DFT results

DFT (PBE) gives the tungsten vanadium oxide WV3O8 in Pmmm, No. 47 an E_f of -2.26 eV atom⁻¹.
MACE-MPA-0 (machine-learned potential) gives SiO2 in C222_1, No. 20 ((100)-plane biaxial strain: -3%) a volume per atom of 14.7 Å³/atom. In the lab, unstrained SiO2 (C2221) shows a volume of 15.08 Å³/atom (diffraction).
DFT (PBEsol) gives rock-salt KCl in Fm-3m a mass per unit volume of 2.030 g cm⁻³, a ⟨d_NN⟩ of 3.124 Å, an a of 6.248 Å and a mean distance between the potassium site and the 6 closest atoms of 3.124 Å. Experimentally, it has a density of 1.99 g/cm³ (300 K) and a = 6.29 Å (300 K).
r2SCAN meta-GGA predicts that the calcium lanthanum ruthenium oxide CaLaRu2O6 in Fm-3m, No. 225 has a volume per atom of 12.1 Å³/atom.
DFT (PBE) gives the rubidium tungsten bromide Rb2WBr6 in Fm-3m, No. 225 an E_f of -1.13 eV atom⁻¹. Experiment gives Rb2WBr6 (Fm-3m) a formation enthalpy of -1106 kJ/mol (single crystal, 298 K).
DFT (PBE) predicts that In3AlP3As in Amm2, No. 38 has an E_f of -0.06 eV atom⁻¹.
revTPSS predicts that hcp V has a DOS near E_F (about ±0.2 eV) of 1.706 states/eV per atom.
DFT (PBEsol) predicts that MgN2O6 in Pa-3 has a mass per unit volume of 2.279 g cm⁻³, a ⟨d_NN⟩ of 1.346 Å, an a of 7.561 Å and a mean distance between the magnesium site and the 6 closest atoms of 2.096 Å. Measurements on MgN2O6 (Pa-3) find a density of 2.3 g/cm³ (cubic, 298 K) and a = 7.477 Å (cubic).